DFT results

Task: estimate the r2SCAN meta-GGA result for TiYB4 (Cmmm, orthorhombic).
Answer: atomic volume 10.6 A^3/atom

Task: estimate the r²SCAN+U result for Mn2SiO4 olivine.
Answer: atomic volume 11.6 A^3/atom
Experiment gives it a volume of 11.62 Å³/atom (diffraction).

Q: What does r²SCAN+rVV10 give for InSe2 (P2_1/c, monoclinic)?
A: The LTC in the direction of easiest heat flow at 300 K from the phonon Boltzmann equation at the r2SCAN level is 3.06 W m⁻¹ K⁻¹.

Q: What does r2SCAN meta-GGA give for Bi6SeO12 (R-3)?
A: The E_form is -1.12 eV per atom.

Q: What does Boltzmann equation in PET-MAD, on a structure that the potential relaxed and DFT didn't give for Si3N4 (P6_3/m, hexagonal) (temperature: 300, grain: 20)?
A: The direction-averaged κL for 20 nm grains at 300 K from the phonon BTE with an MLIP is 23.21 W m⁻¹ K⁻¹.

Q: What does r2SCAN meta-GGA give for VTa5 (131) (Cmmm, orthorhombic)?
A: The surface energy per unit area is 2.54 J m-2.

Q: What does r²SCAN+rVV10 give for ZnMnAl4S8 (P-4)?
A: The atomic volume is 20.9 A^3/atom.

Task: estimate the r2SCAN meta-GGA result for Mg2GeO4 (P-3m1, trigonal).
Answer: E_form -2.50 eV per atom

Task: estimate the DFT (PBEsol) result for Ga7PdPr2 (100) (P-4m2, tetragonal).
Answer: surface energy per unit area 1.05 J m-2

Task: estimate the phonons alone in r²SCAN, at 300 K result for Ru8Mo (I4/mmm, tetragonal).
Answer: electron mean free path λ (300 K) 2.6 nm and intrinsic (phonon-limited) resistivity ρ at 300 K 25.88 micro-ohm cm

Q: What does anisotropic Eliashberg theory in PBEsol, with spin-orbit coupling give for SnRhLa (P-62m, hexagonal)?
A: The anisotropic Migdal–Eliashberg critical temperature Tc with spin–orbit coupling (SOC) is 3.9 K.

Task: estimate the r2SCAN meta-GGA result for Zr6ScN8 (Fm-3m, cubic).
Answer: ρ 6.25 g/cm3, formation energy with respect to competing phases 28 meV/atom, E_coh 7.00 eV per atom and N(EF) 0.16 per eV per atom

Task: estimate the r2SCAN meta-GGA result for AlZr2Ge (Amm2, orthorhombic) (spin-orbit: if heavy).
Answer: r2SCAN resistivity of a square wire of width 8 nm at 300 K, including any spin-orbit correction 24.5 micro-ohm cm

Task: estimate the r2SCAN meta-GGA result for CoCaSi2 (P2_1/m, monoclinic).
Answer: r2SCAN-calculated λ × mean-squared phonon energy 243 meV² and ωln 25.9 meV

Task: estimate the r2SCAN meta-GGA result for B2 MgLu (210).
Answer: work function 3.43 eV

Task: estimate the r2SCAN meta-GGA result for Mn3OF5 (C2/m, monoclinic).
Answer: shear modulus μ 34 GPa and Young's modulus E 93 GPa